LaMg3 in Fm-3m | PBEsol (remark: without LO-TO splitting) | highest Γ-point phonon frequency 230 cm⁻¹
3C-CSi | PET-MAD-S 1.6 (machine-learned potential) (remark: without LO-TO splitting) | highest Γ-point phonon frequency 756 cm⁻¹ [experiment: highest zone-centre phonon = 797.5 cm⁻¹ (3C (zinc blende), 292 K, FTIR reflectance)]
CGeMo2 in P-6m2, No. 187 | PBEsol (remark: without LO-TO splitting) | highest Γ-point phonon frequency 588 cm⁻¹
AlB2-type YB2 in P6/mmm | PET-OMAD-S (machine-learned potential) (remark: without LO-TO splitting) | highest Γ-point phonon frequency 620 cm⁻¹
KZnSb in P63/mmc | PET-OMAD-S (machine-learned potential) (remark: without LO-TO splitting) | highest Γ-point phonon frequency 207 cm⁻¹
fluorite-type Al2Pt in Fm-3m, No. 225, +1.5% equibiaxial strain in (110) | PET-OMAD-S (machine-learned potential) (remark: without LO-TO splitting) | highest Γ-point phonon frequency 291 cm⁻¹
Al3NP2 in P3m1, No. 156 | PBEsol+D3(BJ) (remark: without LO-TO splitting) | highest Γ-point phonon frequency 673 cm⁻¹
In2PSb in R-3m, No. 166 | r2SCAN (remark: without LO-TO splitting) | highest Γ-point phonon frequency 186 cm⁻¹
IrMo3 in Pm-3n, No. 223, fixed Nb3Ir cell | CHGNet 0.3.0 (machine-learned potential) (remark: without LO-TO splitting) | highest Γ-point phonon frequency 94 cm⁻¹
V3S2 in R32 | PET-OMat-S (machine-learned potential) (remark: without LO-TO splitting) | highest Γ-point phonon frequency 412 cm⁻¹
alpha-Zr | optB86b-vdW (remark: without LO-TO splitting) | highest Γ-point phonon frequency 160 cm⁻¹
rock-salt CsBr in Fm-3m | LDA (remark: without LO-TO splitting) | highest Γ-point phonon frequency 84 cm⁻¹ [experiment: CsBr (Pm-3m): highest zone-centre phonon = 76.39 cm⁻¹ (measured phonon dispersion)]
Ru | LDA (remark: without LO-TO splitting) | highest Γ-point phonon frequency 270 cm⁻¹
WC-type CTa | PET-OMAD-S (machine-learned potential) (remark: without LO-TO splitting) | highest Γ-point phonon frequency 480 cm⁻¹
rock-salt CZr, -1.5% equibiaxial strain in (001) | LDA (remark: without LO-TO splitting) | highest Γ-point phonon frequency 496 cm⁻¹ [experiment: unstrained CZr (Fm-3m): zone-centre TO phonon = 13 THz (zone-centre optical mode, TO and LO not distinguished)]
beta-brass (CuZn) | PBEsol (remark: without LO-TO splitting) | highest Γ-point phonon frequency 212 cm⁻¹
half-Heusler IrSbTi in F-43m, No. 216 | PET-OMAD-S (machine-learned potential) (remark: without LO-TO splitting) | highest Γ-point phonon frequency 220 cm⁻¹
GePt2Si in P4mm, No. 99 | PBEsol (remark: without LO-TO splitting) | highest Γ-point phonon frequency 332 cm⁻¹
rock-salt YSe in Fm-3m | LDA (remark: without LO-TO splitting) | highest Γ-point phonon frequency 220 cm⁻¹
Ga2AlP3 in P3m1 | PBEsol (remark: without LO-TO splitting) | highest Γ-point phonon frequency 439 cm⁻¹
HgS2Zn in R3m, No. 160 | PBEsol (remark: without LO-TO splitting) | highest Γ-point phonon frequency 324 cm⁻¹
Co6NbW in P-6m2, No. 187 | PET-OMat-S (machine-learned potential) (remark: without LO-TO splitting) | highest Γ-point phonon frequency 290 cm⁻¹
Al2GaP2Sb in P3m1, No. 156, under uniaxial strain of +2% in the [0001] direction | PBEsol (remark: without LO-TO splitting) | highest Γ-point phonon frequency 401 cm⁻¹
ILi in Fm-3m, No. 225 | PBEsol (remark: without LO-TO splitting) | highest Γ-point phonon frequency 164 cm⁻¹ [experiment: ILi (Fm-3m): highest zone-centre phonon = 144 cm⁻¹ (film, far-infrared transmission)]
CuNb in P6_3/mmc, No. 194 | MACE-MPA-0 (machine-learned potential) (remark: without LO-TO splitting) | highest Γ-point phonon frequency 298 cm⁻¹
AuGaY in P6_3/mmc, No. 194 | PBEsol (remark: without LO-TO splitting) | highest Γ-point phonon frequency 206 cm⁻¹
rock-salt HfN in Fm-3m, No. 225, under uniaxial strain of +2% in the [001] direction | r2SCAN (remark: without LO-TO splitting) | highest Γ-point phonon frequency 501 cm⁻¹
defect chalcopyrite Ga2HgTe4 in I-4, No. 82 | PBEsol (remark: without LO-TO splitting) | highest Γ-point phonon frequency 216 cm⁻¹
AuCuSn in I4/mmm, No. 139 | PBEsol (remark: without LO-TO splitting) | highest Γ-point phonon frequency 181 cm⁻¹
CuAl3 in I4/mmm | PET-OMAD-S (machine-learned potential) (remark: without LO-TO splitting) | highest Γ-point phonon frequency 331 cm⁻¹
GePt in P6_3/mmc, No. 194, fixed PtSn cell | LDA (remark: without LO-TO splitting) | highest Γ-point phonon frequency 169 cm⁻¹
anduoite (As2Ru), +2% biaxial strain parallel to (001), zero out-of-plane strain | PBEsol (remark: without LO-TO splitting) | highest Γ-point phonon frequency 285 cm⁻¹